Computed values

Calculations on HfTiAl [P63/mmc] with DFT (PBEsol) yield a compression modulus of 120 GPa.
With r2SCAN+rVV10, we obtain for cubic gallium antimonide a compression modulus of 56 GPa. When it is measured, the bulk modulus is 56.2 GPa (300 K, from elastic constants).
Calculations on K2LiInF6 [Fm-3m] with r2SCAN meta-GGA yield a compression modulus of 51 GPa.
With r2SCAN meta-GGA, we obtain for Sc2ZnSi2 [C2/m] a compression modulus of 103 GPa.
Calculations on 1T-titanium diselenide with r2SCAN+rVV10 yield a compression modulus of 36 GPa.
With r2SCAN+rVV10, we obtain for Ca4MnSe5 [I-4] a compression modulus of 39 GPa.
With r2SCAN meta-GGA, we obtain for MgNiIr [P4322] a compression modulus of 172 GPa.
Calculations on SrZrGeO5 [C2/c] with r2SCAN meta-GGA yield a compression modulus of 107 GPa.
Calculations on Ca2LaN2 [R-3m] with r2SCAN meta-GGA yield a compression modulus of 49 GPa.
Calculations on Sr2Pd4P3 [I-4m2] with r2SCAN meta-GGA yield a compression modulus of 105 GPa.
Calculations on TiNb2C3 [C2/m] with r2SCAN+rVV10 yield a compression modulus of 300 GPa.
With r2SCAN meta-GGA, we obtain for β-HfB2O5 a compression modulus of 240 GPa. Experimentally, it has a bulk modulus of 223 GPa (single crystal, synchrotron single-crystal X-ray diffraction in a diamond anvil cell).
Calculations on NaMn3Br8 [C2/m] with r2SCAN+U+rVV10 yield a compression modulus of 20 GPa.
With r2SCAN meta-GGA, we obtain for Ru2Ge [Pnma] a compression modulus of 255 GPa.
With r2SCAN meta-GGA, we obtain for Sc3Fe [Cmcm] a compression modulus of 61 GPa.
With r2SCAN meta-GGA, we obtain for Sm3Ga2Sn3 [Cmcm] a compression modulus of 68 GPa.